At the r²SCAN level, HfCrC (P3m1) (remark: without LO-TO splitting) shows a top optical phonon of 621 cm-1.

According to LDA, MgHgSi2Sb4 (I-4) has an energy of formation of 0.05 eV/atom.

At the r²SCAN level, ordered Mg0.75Hg0.25S (Cmmm) shows a mean electron mass of 0.25 m_e.

According to PET-OMat-S (machine-learned potential), BaLaZn2Sn2 (P-3m1) has a volume of 29.5 Å³/atom.

According to GGA-PBEsol, Nb5Fe (P4/mmm) (+1.6% (001) biaxial strain) has a lowest optical phonon at the zone centre (negative if imaginary) of 58.41 cm⁻¹.

At the MACE-MPA-0 (machine-learned potential) level, MgAg2TiS4 (I-4) shows an energy of formation of -0.84 eV/atom.

At the HSE level, ZrAgPdAu (Pmmm) shows a volume of 18.0 Å³/atom.

At the r²SCAN level, MoPd3 (I4/mmm) shows a lowest optical phonon at the zone centre (negative if imaginary) of 138.0 cm⁻¹.

According to r²SCAN, TiNbNi2Zn2 (P-3m1) has a resistivity times mean free path, ρλ (along c) of 8.687 10⁻¹⁶ Ω m².

When KZnF3 (Pm-3m) is measured, the volume is 13.29 Å³/atom (diffraction). At the GGA-PBEsol level, cubic perovskite KZnF3 shows a volume of 13.3 Å³/atom.

According to r²SCAN, MgSbSeSI (C2/m) has a density of 4.749 g/cm³, a mean distance to the nearest neighbour of 2.654 Å, a lattice constant a of 13.57 Å, a lattice constant b of 4.014 Å, a lattice constant c of 9.877 Å and a β of the conventional cell of 93.67 °.

At the rVV10 level, TiPt2S3Se3 (P3m1) (-4.5% biaxial strain in the (0001) plane, other dimensions held) shows a density of states within about 0.2 eV of the Fermi level of 0.172 states/eV per atom, an energy relative to the unstrained cell of 52.70 meV/atom and a mean in-plane stress, positive in tension of -9.553 GPa.

According to SCAN, Ca2PtPd (P4/mmm) has an energy of formation of -0.84 eV/atom.

At the MACE-MPA-0 (machine-learned potential) level, ordered Sn0.3Si0.7 (I-4m2) (with the lattice vectors of Ge3Si7) shows a lowest optical phonon at the zone centre (negative if imaginary) of 18.86 cm⁻¹.

At the r2SCAN-L level, WPt2 (Cmcm) shows a calculated band gap of 0.00 eV.

When BeO (P63mc) is measured, the shear modulus is 159 GPa, the Young's modulus is 310 GPa (ceramic, 98% BeO), the Poisson's ratio is 0.26 (ceramic) and the longitudinal speed of sound is 12.157 km/s (wurtzite, 298 K, Hill average from single-crystal constants, ultrasonic pulse). At the GGA-PBEsol level, bromellite (BeO) shows a shear modulus (Hill average) of 154.1 GPa, a Young's modulus (Hill average) of 373.8 GPa, an energy relative to the P42/mnm structure of -19.12 meV/atom, a Poisson's ratio (Hill average) of 0.213 and a longitudinal speed of sound in a polycrystal of 11.84 km/s.